At the HSE06 level, Sn2SbVO6 [#25] shows a largest spin moment on one atom of 1.003 μB.
At the optB86b-vdW level, AlAg2Co2As [#156] (uniaxially strained by +1.5% along [0001]) (remark: doubtful) shows a largest spin moment on one atom of 0.000 μB.
According to r²SCAN, PrOCl [#129] has a largest spin moment on one atom of 1.848 μB.
According to RPBE, Mn5O8 [#12] has a largest spin moment on one atom of 4.083 μB. Experiment gives it an ordered moment of 3.8 μB (for Mn, 9 K, neutron powder diffraction).
According to PBE+U, HfMnKF7 [#63] has a largest spin moment on one atom of 4.690 μB.
According to PBE0, inverse Heusler AlCoMn2 [#216] (under biaxial strain of +0.8% in the (001) plane) (remark: doubtful) has a largest spin moment on one atom of 3.738 μB.
According to HSE03, CoNi2WO6 [R3] (at 4 GPa) has a largest spin moment on one atom of 2.653 μB.
According to r²SCAN, CrK2O3 [#64] has a largest spin moment on one atom of 1.750 μB.
At the r²SCAN level, Na2Cr3TaO8 [R-3m] shows a largest spin moment on one atom of 2.930 μB.
According to GGA-PBE, VS2 [#205] has a largest spin moment on one atom of 1.507 μB.
According to PBE+U, Co2CsF5 [#74] has a largest spin moment on one atom of 2.790 μB.
At the PBE+D3(BJ) level, HfVS4 [C2/m] (spins alternating (110) planes) shows a largest spin moment on one atom of 0.630 μB and an energy relative to the ferromagnetic start of 47.69 meV per V atom.
According to HSE06, spinel Cr2HgS4 has a largest spin moment on one atom of 3.102 μB. In the lab, it shows an ordered moment of 2.7 μB (for Cr, 1.5 K, neutron powder diffraction).
At the r²SCAN level, Cu5NiO4 [Pmn21] shows a largest spin moment on one atom of 1.550 μB.
At the r²SCAN level, VMgRbF6 [#74] shows a largest spin moment on one atom of 1.860 μB.
According to AM05, MnRb2F6 [#225] (under biaxial strain of -0.8% in the (111) plane) has a largest spin moment on one atom of 2.627 μB, an energy relative to the unstrained cell of 0.255 meV/atom and a mean in-plane stress, positive in tension of -0.293 GPa.